DFT results

DFT-HSE06 gives Ga2TaSbO8 (Cmmm) a calculated widest gap in the density of states around E_F of 3.489 eV and a calculated energy gap between occupied and unoccupied states of 3.489 eV.
HISS gives a Bi-for-Mg substitution in rhombohedral magnesium telluride (R-3m, #166) (1 in 14) a calculated widest gap in the density of states around E_F of 1.132 eV, a calculated energy gap between occupied and unoccupied states of 1.132 eV, a net spin magnetization integrated over the cell of 1 μ_B and a largest on-site spin moment of 0.407 μ_B. Measurements on undoped MgTe (F-43m) find a band gap of 3.6 eV.
DD-RSH-CAM gives Co substituting for P (site 1 of 5) in BeP2 (C2/c) (1 in 48) (remark: doubtful: the step to a band edge, which was taken from another method's bands, may not hold here) a calculated widest gap in the density of states around E_F of 1.417 eV and a calculated energy gap between occupied and unoccupied states of 1.417 eV.
TASK predicts that 24R-silicon carbide (R3m, #160) has a calculated widest gap in the density of states around E_F of 2.385 eV and a calculated energy gap between occupied and unoccupied states of 2.385 eV. When SiC (R3m) is measured, the band gap is 2.73 eV (24-layer polytype, the lowest indirect exciton gap, at an unstated temperature).
DFT-HSE06 predicts that the neutral Sb self-interstitial in triclinic Cs2SbSnH (P-1, #2) (30-atom cell) has a calculated widest gap in the density of states around E_F of 0.700 eV, a calculated energy gap between occupied and unoccupied states of 0.448 eV, a net spin magnetization integrated over the cell of 1 μ_B and a largest on-site spin moment of 0.259 μ_B.
HSE06+D3(BJ) gives a neutral S vacancy (site 2 of 2) in trigonal GaIn7Se6S2 (P3m1, #156) (48-atom cell) a calculated widest gap in the density of states around E_F of 1.021 eV and a calculated energy gap between occupied and unoccupied states of 1.021 eV.
CAM-B3LYP gives a S-for-Te substitution in rock salt tin telluride (1 in 16) (remark: doubtful: the cells may differ in a second way, such as a distortion that only some of them made, so their differences needn't come from the stated change) a calculated widest gap in the density of states around E_F of 2.358 eV and a calculated energy gap between occupied and unoccupied states of 2.358 eV. When undoped SnTe (Fm-3m) is measured, the band gap is 0.18 eV.
DSH gives orthorhombic CaV2O5 (calcium vanadium oxide) (Pmmn, #59) (remark: doubtful) a calculated widest gap in the density of states around E_F of 4.889 eV.
DFT-HSE06 gives a Te-for-S substitution (site 1 of 2) in orthorhombic scandium(III) sulfide (Fddd, #70) (1 in 24) a calculated widest gap in the density of states around E_F of 1.616 eV and a calculated energy gap between occupied and unoccupied states of 1.616 eV. As measured, undoped Sc2S3 (Fddd) has a band gap of 2.53 eV (powder, diffuse reflection spectroscopy).
DD-RSH-CAM gives the neutral O self-interstitial in orthorhombic Sr2CdO3 (strontium cadmium oxide) (Immm, #71) (30-atom cell) a calculated widest gap in the density of states around E_F of 4.636 eV and a calculated energy gap between occupied and unoccupied states of 4.636 eV.
DFT-HSE06 predicts that Ag substituting for Cd in Mg2CdZnO4 (I-42m) (1 in 8) has a calculated widest gap in the density of states around E_F of 1.667 eV, a net spin magnetization integrated over the cell of 1 μ_B and a largest on-site spin moment of 0.347 μ_B.
PBE0 predicts that Cs2MnSnTe4 (P-1) has a calculated widest gap in the density of states around E_F of 2.313 eV, a calculated energy gap between occupied and unoccupied states of 2.313 eV and a largest on-site spin moment of 4.466 μ_B.
DFT (LDA) predicts that Sb substituting for Te (site 3 of 5) in a sheet of In2Ga4Te5Se (1 in 15) has a calculated widest gap in the density of states around E_F of 1.428 eV and a calculated energy gap between occupied and unoccupied states of 0.000 eV.
DFT-HSE06 predicts that orthorhombic arsenic pentaselenide (Fdd2, #43) has a calculated widest gap in the density of states around E_F of 2.763 eV and a calculated energy gap between occupied and unoccupied states of 2.763 eV.
DD-r2SCANH predicts that a neutral N vacancy in monoclinic NiC2N2S2 (C2/m, #12) (42-atom cell) has a calculated widest gap in the density of states around E_F of 1.366 eV, a net spin magnetization integrated over the cell of 11 μ_B and a largest on-site spin moment of 1.579 μ_B. Measurements on undoped NiC2N2S2 (C2/m) find a band gap of 2.5 eV (powder, diffuse reflectance).
DFT-HSE06 gives a Ba-for-K substitution in trigonal K2NaRhH6 (potassium sodium rhodium hydride) (P-3m1, #164) (1 in 12) a calculated widest gap in the density of states around E_F of 4.040 eV and a calculated energy gap between occupied and unoccupied states of 0.000 eV.